In3AlPAs3 (Pmm2) / PET-MAD-S 1.6 (machine-learned potential) / atomic volume 26.2 Å³ per atom
Ta2WO8 (Cm), +1.5% biaxial strain in the (001) plane / HSE06 / atomic volume 14.0 Å³ per atom
ordered MoSn1.5Ge0.5 (Fmm2) / HSEsol / atomic volume 19.0 Å³ per atom
KPF6 (Fm-3m) / PBEsol / atomic volume 19.1 Å³ per atom; vs experiment: KPF6 (Pa-3): volume 14.32 Å³/atom (diffraction)